Computed values

HfSn2 in P6422 | vdW-DF-cx | calculated band-gap energy: 0.00 eV
tetragonal PdCrMo₂N in P4/mmm | DFT-HSE06 (remark: doubtful) | calculated band-gap energy: 0.00 eV
rhombohedral CH₆BF₄N₃ in R3m, pressure: 6 GPa | HSE06+D3 | calculated band-gap energy: 7.30 eV; vs experiment: CH6BF4N3 (R3m) at ambient pressure: optical gap 6.42 eV (UV transmission cut-off edge)
monoclinic C₁₂H₈AgN₅Se₃ in C2 | HSE06+D3(BJ) | calculated band-gap energy: 1.28 eV
hexagonal AuSrAs in P6̄m2 | LAK | calculated band-gap energy: 0.00 eV
V4W4Sn in Imm2, at 8 GPa | DFT-PBEsol | calculated band-gap energy: 0.00 eV
trigonal Sn₃Ge₂Si₇ in P3m1, -2% biaxial strain parallel to (112̄0) | DFT (LDA) | calculated band-gap energy: 0.00 eV
triclinic Al₄Mg₄CaSrN₈ in P1 | r2SCANh | calculated band-gap energy: 3.67 eV
hexagonal CoHf₆Se₂ in P6̄2m, ε_[11̄00] = +2.4%, uniaxial | r2SCAN+rVV10 | calculated band-gap energy: 0.00 eV
Sc5AsTe4 in Immm | r2SCAN+D3(BJ) | calculated band-gap energy: 0.00 eV
tetragonal Co₃MoSi₂ in P4/mmm | DFT-r2SCAN | calculated band-gap energy: 0.00 eV
NaRuO3 in R-3c | optB86b-vdW (remark: not the ground state) | calculated band-gap energy: 0.00 eV